## trigonal Al2As3B in P3m1
DFT-r2SCAN results
volume: 19.9 Å3/atom

## trigonal silver gallium aluminum oxide Ag2GaAlO4 in P-3m1
DFT-PBEsol results
volume: 11.4 Å3/atom

## orthorhombic AlAs3Ga2InSb in Amm2, +3% isotropic strain within the (001) plane
HISS+SOC results
volume: 26.1 Å3/atom

## tetragonal copper aluminum sulfide in P-4m2
TM results
volume: 18.1 Å3/atom
lab value: CuAlS2 (I-42d): volume = 18.38 Å³/atom (diffraction)

## rhombohedral S2Se2Sn5Te in R3m
DFT-r2SCAN results
volume: 27.7 Å3/atom

## monoclinic hafnium zirconium molybdenum nitride HfZrMo2N4 in P2/m
PET-MAD-S 1.6 (machine-learned potential) results
volume: 11.1 Å3/atom

## cubic gallium orthoarsenate in F-43m
r2SCAN+D3(BJ) results
volume: 21.1 Å3/atom
lab value: GaAsO4 (P3121): volume = 13.61 Å³/atom (173 K, diffraction)

## cubic Y-Al compound YAl in Pm-3m
BLYP results
volume: 24.4 Å3/atom

## orthorhombic Ta-Ag compound Ta3Ag2 in Fmmm
DFT-r2SCAN results
volume: 17.5 Å3/atom

## triclinic cadmium mercury zinc selenide Cd3HgZn2Se6 in P1
Stillinger-Weber (force field) results
volume: 26.0 Å3/atom

## tetragonal O3SZn4 in I-42m, under 12 GPa pressure
PET-OMAD-S (machine-learned potential) results
volume: 12.3 Å3/atom

## monoclinic Br2ClHRb4 in P2/m
SevenNet-0 (machine-learned potential) results
volume: 39.3 Å3/atom

## orthorhombic Al4N3P in Pmm2
PBEsol+D3(BJ) results
volume: 12.1 Å3/atom

## Zn4Se3Te in P3m1
DFT-PBEsol results
volume: 23.7 Å3/atom

## Zr2TeSe in Imma
DFT-PBEsol results
remark: doubtful: it relaxed to a cell whose proportions differ from the given one's by over 8%
volume: 22.5 Å3/atom

## orthorhombic W-Mo-Ru-Ag compound WMoRu4Ag2 in Amm2
DFT-PBEsol results
volume: 14.5 Å3/atom

## Zr3VC4 in Cmmm
DFT-PBEsol results
volume: 11.7 Å3/atom

## orthorhombic ZGP in C222
B3LYP results
volume: 20.9 Å3/atom
lab value: ZnGeP2 (I-42d): volume = 20.05 Å³/atom (diffraction)

## rock-salt CaSe in Fm-3m
DFT-HSE06 results
volume: 26.2 Å3/atom

## orthorhombic Co-Rh-Ni-Sc compound Co2RhNi3Sc6 in Immm
DFT-HSE06 results
volume: 15.6 Å3/atom

## In4PAsN2 in P-42m
DFT-PBEsol results
volume: 20.6 Å3/atom

## monoclinic Ni-Cu-Ag compound NiCuAg3 in Cm, under 16 GPa pressure
MACE-MPA-0 (machine-learned potential) results
volume: 13.8 Å3/atom

## tetragonal AgBaNaSe4Sn in I-4
HISS results
volume: 29.1 Å3/atom

## monoclinic As3PPd2Rb4 in Pm
DFT-r2SCAN results
volume: 30.5 Å3/atom

## hexagonal Ta-Al compound TaAl in P6_3/mmc
MS-B86bl results
volume: 17.0 Å3/atom

## Sc5BN6 in P2/m
DFT-HSE06 results
volume: 10.6 Å3/atom

## Lu2Ti2O7 in C2/m, -1.5% uniaxial strain along [001]
r2SCAN+SOC results
volume: 14.1 Å3/atom

## PtAg3 in Pm-3m
rMS-RPBEl results
volume: 16.5 Å3/atom

## hexagonal Ir-Al compound IrAl2 in P-62m
DFT (LDA) results
volume: 14.1 Å3/atom

## tetragonal As2Ca2Mn3O2 in I-4m2
DFT-r2SCAN results
volume: 16.1 Å3/atom

## trigonal barium strontium silver phosphide BaSrAg2P2 in P-3m1
DFT-PBEsol results
volume: 23.7 Å3/atom

## LiScPtSi in F-43m, +2% biaxial strain in the (001) plane
DFT-r2SCAN results
volume: 15.0 Å3/atom